Simulation summary

We ran GGA-PBEsol on Mg2Si [Fm-3m] (-1.5% uniaxial strain along [001]) and found that its transverse wave speed cT in a polycrystalline solid is 4.711 km/s and its ΘD (elastic) is 562.2 K. Experiment gives unstrained Mg2Si (Fm-3m) a Debye temperature of 578 K (from elastic constants, from measured elastic constants).
When wurtzite AlN [P63mc] (-0.5% biaxial strain in the (0001) plane) is calculated with GGA-PBEsol, the transverse wave speed cT in a polycrystalline solid is 6.054 km/s and the ΘD (elastic) is 917.4 K. As measured, unstrained AlN (P63mc) has a transverse speed of sound of 6.4 km/s (from the single-crystal elastic constants). As measured, unstrained AlN (wurtzite, P63mc) has a Debye temperature of 680 °C.
When CsK3F4 [Pm-3m] is calculated with PET-OMAD-S (machine-learned potential), the transverse wave speed cT in a polycrystalline solid is 2.111 km/s and the ΘD (elastic) is 253.1 K.
We ran PET-OMAD-S (machine-learned potential) on CoRuAl2 [P4/mmm] and found that its transverse wave speed cT in a polycrystalline solid is 3.983 km/s and its ΘD (elastic) is 570.8 K.
We ran GGA-PBEsol on Cd2STe [P-4m2] (+0.75% biaxial strain in the (001) plane) and found that its transverse wave speed cT in a polycrystalline solid is 1.660 km/s and its ΘD (elastic) is 180.3 K.
We ran PET-OMAD-S (machine-learned potential) on ordered Cd0.25Hg0.75Te [P-43m] and found that its transverse wave speed cT in a polycrystalline solid is 1.155 km/s and its ΘD (elastic) is 119.2 K.
We ran GGA-PBEsol on ordered In0.5Al0.5N [R3m] (-0.5% biaxial strain in the (0001) plane) and found that its transverse wave speed cT in a polycrystalline solid is 3.682 km/s and its ΘD (elastic) is 524.3 K.
We ran GGA-PBEsol on ordered Cd0.5Zn0.5S [P-4m2] (+1.2% biaxial strain in the (001) plane) and found that its transverse wave speed cT in a polycrystalline solid is 2.298 km/s and its ΘD (elastic) is 274.3 K.
We ran GGA-PBEsol on KNa3Mg4Sb4 [I4mm] and found that its transverse wave speed cT in a polycrystalline solid is 2.081 km/s and its ΘD (elastic) is 226.6 K.
We ran PET-OMAD-S (machine-learned potential) on Cd2TiSnO6 [R3] and found that its transverse wave speed cT in a polycrystalline solid is 2.568 km/s and its ΘD (elastic) is 372.3 K.
We ran GGA-PBEsol on TaTiC2 [P4/mmm] and found that its transverse wave speed cT in a polycrystalline solid is 4.631 km/s and its ΘD (elastic) is 696.8 K.
When ordered LaAs0.75P0.25 [Pm-3m] is calculated with PET-OMAD-S (machine-learned potential), the transverse wave speed cT in a polycrystalline solid is 1.706 km/s and the ΘD (elastic) is 188.3 K.
We ran GGA-PBEsol on wurtzite ZnS [P63mc] (+0.75% biaxial strain in the (0001) plane) and found that its transverse wave speed cT in a polycrystalline solid is 2.844 km/s and its ΘD (elastic) is 352.4 K. Experimentally, unstrained ZnS (sphalerite, F-43m) has a transverse speed of sound of 2.56 km/s (mean value for mineral). Experimentally, unstrained ZnS (zincblende, F-43m) has a Debye temperature of 339 K (calorimetric, low-temperature limit).
When zinc-blende ZnSe [F-43m] (-2% biaxial strain in the (111) plane) is calculated with GGA-PBEsol, the transverse wave speed cT in a polycrystalline solid is 2.275 km/s and the ΘD (elastic) is 272.2 K. Experimentally, unstrained ZnSe (F-43m) has a transverse speed of sound of 2.46 km/s and a Debye temperature of 289 K (calorimetric, low-temperature heat capacity).
When RbKF2 [P4/mmm] is calculated with GGA-PBEsol, the transverse wave speed cT in a polycrystalline solid is 2.202 km/s and the ΘD (elastic) is 267.3 K.
When Ga3P2As [P3m1] is calculated with GGA-PBEsol, the transverse wave speed cT in a polycrystalline solid is 3.290 km/s and the ΘD (elastic) is 394.1 K.
We ran GGA-PBEsol on ordered HgSe0.25S0.75 [P-43m] and found that its transverse wave speed cT in a polycrystalline solid is 1.398 km/s and its ΘD (elastic) is 157.9 K.
When ordered ZnTe0.75S0.25 [P-43m] is calculated with GGA-PBEsol, the transverse wave speed cT in a polycrystalline solid is 2.168 km/s and the ΘD (elastic) is 244.7 K.
When tetragonal PbTiO3 [P4mm] (-1% biaxial strain in the (001) plane) is calculated with GGA-PBEsol, the transverse wave speed cT in a polycrystalline solid is 2.229 km/s and the ΘD (elastic) is 314.6 K. Measurements on unstrained PbTiO3 (P4mm) find a Debye temperature of 337 K (polycrystal, calorimetric, specific heat).
We ran GGA-PBEsol on wurtzite BP [P63mc] (+1% uniaxial strain along [0001]) and found that its transverse wave speed cT in a polycrystalline solid is 7.375 km/s and its ΘD (elastic) is 1062 K. In the lab, unstrained BP (zincblende, F-43m) shows a Debye temperature of 1025 K.
We ran GGA-PBEsol on GaBP2 [P3m1] (+2% biaxial strain in the (0001) plane) and found that its transverse wave speed cT in a polycrystalline solid is 4.564 km/s and its ΘD (elastic) is 593.5 K.
We ran GGA-PBEsol on BeZnS2 [P3m1] (-1.5% biaxial strain in the (0001) plane) and found that its transverse wave speed cT in a polycrystalline solid is 3.599 km/s and its ΘD (elastic) is 471.6 K.
We ran DFT-LDA on GaB2N2P [I-4m2] and found that its transverse wave speed cT in a polycrystalline solid is 6.212 km/s and its ΘD (elastic) is 968.7 K.
When ordered Sr0.5Ca0.5O [P4/mmm] is calculated with GGA-PBEsol, the transverse wave speed cT in a polycrystalline solid is 3.962 km/s and the ΘD (elastic) is 525.3 K.
We ran GGA-PBEsol on VPd2 [Immm] and found that its transverse wave speed cT in a polycrystalline solid is 2.951 km/s and its ΘD (elastic) is 409.7 K.
We ran DFT-LDA on K4H3I [Pm-3m] and found that its transverse wave speed cT in a polycrystalline solid is 2.148 km/s and its ΘD (elastic) is 229.5 K.
When rhombohedral Al4C3 (+0.5% biaxial strain in the (0001) plane) is calculated with GGA-PBEsol, the transverse wave speed cT in a polycrystalline solid is 6.180 km/s and the ΘD (elastic) is 899.4 K.
When In2GaN3 [P-3m1] (+1% biaxial strain in the (0001) plane) is calculated with GGA-PBEsol, the transverse wave speed cT in a polycrystalline solid is 3.194 km/s and the ΘD (elastic) is 468.8 K.
When Ba4SeO3 [Pm-3m] is calculated with GGA-PBE, the transverse wave speed cT in a polycrystalline solid is 2.378 km/s and the ΘD (elastic) is 264.3 K.
We ran GGA-PBEsol on dolomite CaMgC2O6 and found that its transverse wave speed cT in a polycrystalline solid is 3.992 km/s and its ΘD (elastic) is 603.5 K. Experiment gives CaMgC2O6 (R-3) a transverse speed of sound of 3.96 km/s (dolomite) and a Debye temperature of 602.5 K (single crystal, 298 K, from elastic constants, Hill average from single-crystal elastic constants, ultrasonic pulse).
When ordered In0.5Ga0.5P [P3m1] (+2.4% uniaxial strain along [0001]) is calculated with GGA-PBEsol, the transverse wave speed cT in a polycrystalline solid is 2.975 km/s and the ΘD (elastic) is 346.3 K.
We ran GGA-PBEsol on K4Mg4Sb3P [I4mm] and found that its transverse wave speed cT in a polycrystalline solid is 2.288 km/s and its ΘD (elastic) is 243.6 K.